VN (space group P6<sub>3</sub>/mmc) / r2SCAN meta-GGA (remark: doubtful: it includes the strain energy of another functional's geometry) / energy per atom referenced to the WC-type structure: 102.4 meV per atom
In<sub>4</sub>SeS<sub>3</sub> (space group Pm) / DFT (PBEsol) (remark: without LO-TO splitting) / highest optical phonon frequency at Γ: 308 cm^-1
In3PAsSb (space group P3m1) / DFT-LDA / atomic volume: 28.5 Å^3/atom
MnVAsPb (space group P3m1) / DFT (PBEsol) / mass density: 9.503 g/cm3 / average distance from each atom to its closest neighbor: 2.523 Å / lattice parameter along the a axis: 3.266 Å / c-axis lattice parameter: 7.340 Å / avg. NN distance at the Pb site (6 neighbors): 2.855 Å
MoW<sub>3</sub>O<sub>12</sub> (space group P4/mmm), at 6 GPa / DFT-LDA / lattice parameter along the a axis: 7.514 Å / c-axis lattice parameter: 3.758 Å / mass density: 6.570 g/cm3 / average distance from each atom to its closest neighbor: 1.877 Å / shortest Mo–X distance (X in the first shell): 1.872 Å / longest Mo–X distance (X = first-shell neighbor): 1.879 Å
ScLuO3 (space group P3m1) / MACE-MPA-0 (machine-learned potential) / softest optical mode frequency at q = 0 (negative if unstable): 139.9 cm^-1
BaLiH<sub>3</sub> (space group Pm-3m) / DFT (PBEsol) / Voigt-Reuss-Hill Poisson ratio ν<sub>VRH</sub>: 0.115 / longitudinal wave speed c<sub>L</sub> in a polycrystal: 4.973 km s⁻¹ / v<sub>t</sub> (polycrystal): 3.280 km s⁻¹ / elastic Debye temperature θ<sub>D</sub>: 464.7 K
TaSi<sub>3</sub>Ge<sub>4</sub> (space group P-4m2) / MACE-MPA-0 (machine-learned potential) / Hill shear modulus: 23.99 GPa / Young's modulus (Voigt–Reuss–Hill average): 64.28 GPa / C11: 97.91 GPa / C12: 34.60 GPa / C13: 60.24 GPa / C33: 107.5 GPa
HfMgS<sub>3</sub> (space group P4mm) / DFT (PBEsol) / atomic volume: 24.7 Å^3/atom
Al<sub>3</sub>PAsSb (space group P3m1) / PBE+D2 / effective mass of electrons: 0.15 m_0
α-Li<sub>3</sub>N / DFT-LDA / calculated band gap: 1.13 eV; vs experiment: band gap = 2.18 eV (hexagonal alpha-Li3N, single crystal, optical measurement)
AlTi (space group P-6m2) / r2SCAN meta-GGA / magnetic moment: 0.32 μB per atom
vacancy-ordered double perovskite SnCs<sub>2</sub>Cl<sub>6</sub>, +2% biaxial strain in the (001) plane, other dimensions held / DFT (PBE) / average distance from each atom to its closest neighbor: 2.782 Å / shortest Cs–X distance (X in the first shell): 3.842 Å / longest Cs–X distance (X = first-shell neighbor): 3.877 Å
TiSn2SiO8 (space group P-1), on the lattice of TiSn2GeO8 / DFT (PBEsol) / calculated smallest direct gap: 1.856 eV
InBr, atomically thin sheet / DFT (PBEsol) / VBM depth below vacuum: 4.97 eV
AlCoAg<sub>2</sub> (space group P3m1), at 2.5 GPa / DFT (PBEsol) / density of electronic states g(E) within roughly 0.2 eV on either side of the Fermi level: 0.653 states/eV per atom / spin polarisation in the vicinity of the Fermi level: -29.95 % / maximum local spin moment: 0.998 μ_B
GaOsBa<sub>2</sub>O<sub>6</sub> (space group Fm-3m), on the lattice of Sr2OsGaO6 / r2SCAN+D3(BJ) / calculated band gap: 0.68 eV
Zr2Nb2Si3Ge (space group Pm), on the lattice of Ti2Nb2Si3Ge / DFT (PBEsol) / average distance from each atom to its closest neighbor: 2.553 Å / avg. NN distance at the Zr site (12 neighbors): 2.833 Å
TiZrHf<sub>2</sub>O<sub>8</sub> (space group P-42m), -0.5% biaxial strain in the (001) plane / DFT-LDA / atomic volume: 10.3 Å^3/atom
Ga<sub>4</sub>PAs<sub>3</sub> (space group Amm2) / PBE+D3 / calculated band gap: 0.57 eV; vs experiment: Ga4PAs3 (alloy, F-43m): band gap = 1.72 eV (film, photoluminescence)
KLi6BiO6 (space group R-3m) / DFT (PBE) / formation energy from the elements: -1.72 eV per atom
CoAs<sub>2</sub> (space group P2<sub>1</sub>/c), +4.5% shear strain between [010] and [001] / r2SCAN+rVV10 / calculated smallest direct gap: 0.300 eV; vs experiment: unstrained CoAs2 (P21/c): band gap = 0.35 eV (thermal gap, approximate)
GaZrSrSb (space group Amm2), -2% uniaxial strain along [100] / DFT (PBE) (remark: doubtful) / strain-induced change in total energy: 1.761 meV per atom
Zn4S2SeTe (space group Pmm2) / DFT (PBEsol) (remark: doubtful) / ε(0): 10.4
manganite (HMnO<sub>2</sub>) / DFT (PBEsol) / harmonic mean of the directional hole effective masses: 1.684 m_0 / maximum local spin moment: 3.455 μ_B
zinc blende ZnS (space group F-43m) / GW (G0W0 from PBE) / calculated band gap: 3.48 eV; vs experiment: band gap = 3.6 eV (sphalerite, at Γ)
cubic SnMg<sub>2</sub> / PET-OMat-S (machine-learned potential) / atomic volume: 26.3 Å^3/atom; vs experiment: volume = 25.73 Å³/atom (diffraction)
GeSSe (space group Pc) / DFT (PBE) / effective mass of electrons: 0.65 m_0
Ir<sub>3</sub>Nb (space group Pm-3m), at 7.5 GPa / PET-OMAD-S (machine-learned potential) / K<sub>0</sub>: 336 GPa
Ga<sub>5</sub>AlP<sub>3</sub>As<sub>3</sub> (space group P3m1), at 4.5 GPa / PET-MAD-S 1.6 (machine-learned potential) / atomic volume: 20.4 Å^3/atom
WSeTe (space group P63mc) / PBE+D3(BJ) / atomic volume: 21.9 Å^3/atom
Cd<sub>2</sub>PCl, atomically thin sheet, +2.4% uniaxial strain in its plane, at right angles to a shortest lattice vector / DFT (PBE) / strain-induced change in total energy: 1.617 meV per atom / uniaxial stress as force per unit width (positive for tension): 0.655 N/m